Computed values

With r2SCAN with spin-orbit coupling, we obtain for Ca4 Cd1 Mg1 Sb4 (space group Cm, no. 8) a r2SCAN Rashba coefficient αR at the CBM of 0.09 eV Å, a fraction of the CBM spin texture along a single axis (r2SCAN) of 98 %, an overall uniaxial spin fraction at the conduction band minimum in r²SCAN of 98 % and a valley splitting Δv of the valence band edge at the r²SCAN level of 0.000 meV. With PBE, we obtain for Ga(OH)F2 (space group Pna21) a density of 3.87 g/cc and an atomisation energy per atom of 4.06 eV per atom. Calculations on Ni2 P1 Zn1 (space group Pmn2₁, no. 31) (spin-paired calculation) with r2SCAN yield a formation enthalpy of -0.35 eV per atom. With r2SCAN+rVV10, we obtain for LaAlSiTe (space group P-3m1) a volume per atom of 28.6 Å³ per atom. Calculations on 9R-barium manganite with r2SCAN+U yield a volume per atom of 13.0 Å³ per atom. In experiments on BaMnO3 (R-3m), the volume is 12.93 Å³/atom (diffraction). With r2SCAN, we obtain for LiMg3(PO4)(P2O7) (space group Pnma) a high-frequency dielectric constant ε∞ (r2SCAN) of 2.50. With PBE, we obtain for Ba1 Bi1 Na1 (space group F4̄3m, no. 216) a density of 4.67 g/cc, an energy relative to competing phases of 73 meV/atom and an atomisation energy per atom of 2.55 eV per atom. Calculations on Cs1 F6 La1 Pb1 (space group Cmcm, no. 63) with PBE yield a formation enthalpy of -3.23 eV per atom.